Computed values

| Formula | Space group | Case | Functional | Remark | Result | measured |
|---|---|---|---|---|---|---|
| orthorhombic Ga2AlBP4 | #38 | under uniaxial strain of -1.5% in the [010] direction | r²SCAN+D4 | - | cell volume per atom 17.8 Å^3/atom | - |
| Ge3Ga3Sb3SeS2 | P31m | - | vdW-DF3-opt2 | - | cell volume per atom 26.1 Å^3/atom | - |
| tetragonal yttrium nickel borocarbide | #139 | (100) in-plane biaxial strain of -1.2% | r2SCAN meta-GGA | - | electron-phonon resistivity at 300 K 30.9 micro-ohm cm | unstrained YNi2B2C (I4/mmm): resistivity 36 μΩ cm (single crystal, 300 K) |
| ScNaF4 | P4/mmm | - | SevenNet-0 (machine-learned potential) | - | Hill-averaged shear modulus G_H 39.12 GPa; VRH-averaged elastic modulus E 100.6 GPa; elastic stiffness coefficient c11 171.0 GPa; elastic stiffness coefficient c12 84.07 GPa; elastic stiffness coefficient c13 27.30 GPa; elastic stiffness coefficient c33 117.2 GPa | - |
| orthorhombic Ba2SeH2 | #69 | - | AFQMC | - | energy of cohesion 3.509 eV/atom | - |
| tetragonal Sc2CrAuC | #123 | at 4 gigapascals | HSE12s | without LO-TO splitting | ω_max(Γ) 762 1/cm | - |
| LaRuRh2B | P4/mmm | - | r2SCAN meta-GGA | - | ρλ along the c-axis 8.939 10⁻¹⁶ Ω m² | - |
| InGa3Sb2As2 | R3m | - | PBEsol+D3(BJ) | - | calculated band gap E_g 0.00 eV | - |
| NbAs | I41md | - | GGA-PBEsol | - | cell volume per atom 17.1 Å^3/atom | volume 17.39 Å³/atom (diffraction) |
| CdZn4STe4 | I-4 | - | Stillinger-Weber (force field) | - | Hill-averaged shear modulus G_H 26.97 GPa; VRH-averaged elastic modulus E 71.48 GPa; elastic stiffness coefficient c11 103.5 GPa; elastic stiffness coefficient c12 51.35 GPa; elastic stiffness coefficient c13 52.92 GPa; elastic stiffness coefficient c33 92.25 GPa | - |
| cubic TaVMoRh | #216 | - | GGA-PBEsol | - | elastic stiffness coefficient c44 91.43 GPa; direction-averaged ω_p 4.364 eV; mean ρ_0 × λ over crystal directions 8.664 10⁻¹⁶ Ω m²; Hill-averaged Poisson ratio 0.328; longitudinal sound speed in the polycrystalline material 5.594 km s⁻¹; v_t (polycrystal) 2.830 km s⁻¹ | - |
| tetragonal TaPtZn2 | #99 | - | r2SCAN meta-GGA | - | volumetric mass density 14.07 g cm⁻³; avg. NN distance r_NN 2.683 Å; unit-cell parameter a 2.857 Å; c lattice constant 7.329 Å; mean Pt-site bond distance (CN = 12) 2.786 Å | - |